Computed values

Ta3HfB8 (space group P6/mmm, hexagonal) by PET-OMAD-S (machine-learned potential) → θD from the mean sound velocity 623.2 K
Nb (space group Im-3m) by vdW-DF2 → density of electronic states g(E) within roughly 0.4 eV on either side of the Fermi level 1.491 states/eV per atom
SnSiO4 (space group I41md) by DFT-LDA → cell volume per atom 10 Å3/atom
PdIn (space group Pm-3m, cubic) by DFT (PBEsol) → EPC constant λ 0.552, mean free path of electrons at room temperature 7.828 nm
AgI (space group Fm-3m, cubic) by r2SCAN meta-GGA → mass per unit volume 6.793 g cm⁻³, average nearest-neighbor distance ⟨dNN⟩ 3.061 Å, lattice parameter along the a axis 6.123 Å, I-site bond length averaged over the 6 nearest neighbours 3.061 Å [experiment: AgI (β): density = 5.67 g/cm³ (β form or βγ mixture at ordinary temperature)]
wurtzite ZnO (space group P63mc), at 7.5 GPa by DFT (PBE) → harmonic average of the effective mass of holes over crystal directions 0.503 m_e [experiment: ZnO (wurtzite, P63mc) at ambient pressure: hole mass = 0.59 m_e (single value)]
NaTlO2 (space group R-3m), -3% biaxial strain in the (0001) plane by DFT (PBEsol) → lattice parameter along the a axis 3.267 Å, lattice parameter c 16.86 Å, mass per unit volume 8.292 g cm⁻³, average nearest-neighbor distance ⟨dNN⟩ 2.319 Å, distance from sodium to the closest atom in its first coordination shell 2.424 Å, largest Na–ligand distance in the first coordination shell 2.424 Å [experiment: unstrained NaTlO2 (R-3m): a = 3.35, c = 16.5 Å (powder, diffraction)]
Al3AsSb2 (space group P3m1), +1.5% uniaxial strain along [0001] by HSE06@PBE → calculated energy gap 1.0 eV
graphite (C) (space group P63/mmc, hexagonal), +1.2% biaxial strain parallel to (0001) by r²SCAN+rVV10 → strain energy 9.580 meV per atom, mean biaxial stress (tension positive) 14.58 GPa
TiAl (space group P-3m1), 4 + 4 superlattice by DFT (PBE) → density of electronic states g(E) within roughly 0.4 eV on either side of the Fermi level 0.912 states/eV per atom
Al3PAs2 (space group P3m1, trigonal), -1% biaxial strain parallel to (10-10) by PET-OMat-S+D3(BJ) (machine-learned potential) → strain energy 2.070 meV per atom, mean biaxial stress (tension positive) -1.527 GPa
InAlP2 (space group P-4m2) by DFT (PBEsol) (remark: without LO-TO splitting) → highest optical phonon frequency at Γ 422 1/cm
hawleyite (CdS), +1.2% biaxial strain parallel to (001) by DFT (PBEsol) → electron band mass 0.11 m_e [experiment: unstrained CdS (P63mc): electron mass = 0.2 m_e (0 K)]
Ca3PCl3 (space group Pm-3m, cubic), under biaxial strain of +3% in the (001) plane, other dimensions fixed by DFT (PBEsol) → average nearest-neighbor distance ⟨dNN⟩ 2.825 Å, distance from phosphorus to the closest atom in its first coordination shell 2.813 Å, largest P–ligand distance in the first coordination shell 2.897 Å
MgZnSe2 (space group R-3m) by DFT (PBEsol) (remark: doubtful: the gap is so narrow that the bands may be inverted) → electron band mass 0.22 m_e
Ti2NbVN4 (space group Cmmm) by PET-MAD-S 1.6 (machine-learned potential) → cell volume per atom 10 Å3/atom